Computed values

r²SCAN+rVV10 predicts that Pb2SnTiS6 (Pmm2) (remark: doubtful: it includes the strain energy of another functional's geometry) has a formation energy of -0.80 eV/atom.
MACE-MPA-0 (machine-learned potential) predicts that PdFe2Co (P3m1) has a formation energy of 0.10 eV/atom.
PET-MAD-S 1.6 (machine-learned potential) gives hexagonal Sn3P4 (#176) a formation energy of 0.23 eV/atom.
SCAN predicts that cubic Ba4GeBr4 (#215) has a formation energy of -1.76 eV/atom.
GGA-PBEsol predicts that tetragonal YAl4N5 (#139) has a formation energy of -1.19 eV/atom.
MACE-MPA-0+D3(BJ) (machine-learned potential) gives CSi2O6 (C2) a formation energy of -2.31 eV/atom.
rSCAN predicts that tetragonal PtGeSi (#119) (remark: doubtful: it includes the strain energy of another functional's geometry) has a formation energy of 0.03 eV/atom.
BLYP gives monoclinic Si5Ge7 (#8) a formation energy of 0.04 eV/atom.
GGA-PBE predicts that tetragonal InCuSn (#139) has a formation energy of 0.05 eV/atom.
In experiments on SiC (P63mc), the formation enthalpy is -66.6 kJ/mol, or -0.345 eV/atom (4H). GGA-PBEsol predicts that 4H-SiC (initial space group P63mc, form 1) has a formation energy of -0.26 eV/atom.
r²SCAN predicts that rhombohedral MnNiS2 (#166) (remark: doubtful: it includes the strain energy of another functional's geometry) has a formation energy of -0.58 eV/atom.
Experimentally, MgZn2 (P63/mmc) has a formation enthalpy of -32.7 kJ/mol (298 K, tin solution calorimetry). GGA-PBEsol gives C15 MgZn2 a formation energy of -0.14 eV/atom.
LDA predicts that CrCo3Tl2Se4 (P-4m2) (remark: doubtful: it includes the strain energy of another functional's geometry) has a formation energy of -0.13 eV/atom.
PET-OMat-S (machine-learned potential) predicts that FeCoNi2B2 (Fmm2) has a formation energy of -0.26 eV/atom.
In experiments on BiSCl (Pnma), the formation enthalpy is -207.5 kJ/mol (powder, 298 K, decomposition pressure measurements). PBE+D3(BJ) predicts that demicheleite-(Cl) (BiSCl) has a formation energy of -0.79 eV/atom.
LDA gives trigonal TiWS3Se (#156) a formation energy of -1.20 eV/atom.
GGA-PBEsol predicts that orthorhombic AgSbAsI (#26) has a formation energy of 0.18 eV/atom.
MACE-MPA-0 (machine-learned potential) gives trigonal Ta2V2CN3 (#156) a formation energy of -0.89 eV/atom.
PBE+U predicts that tetragonal SrMo2Cr2O9 (#139) has a formation energy of -2.25 eV/atom.
PET-OMAD-S (machine-learned potential) predicts that monoclinic ordered Ga0.5Sc0.5N (#8) has a formation energy of -1.15 eV/atom.
LDA predicts that HfNb2O6 (C222) (remark: doubtful: it includes the strain energy of another functional's geometry) has a formation energy of -2.75 eV/atom.
LDA gives trigonal Ge2Al2S5 (#164) a formation energy of -0.79 eV/atom.
GGA-PBE predicts that trigonal RuRhCo8 (#156) has a formation energy of 0.07 eV/atom.
GGA-PBE predicts that ZnGeO2 (Cmc21) (remark: doubtful: it includes the strain energy of another functional's geometry) has a formation energy of -1.14 eV/atom.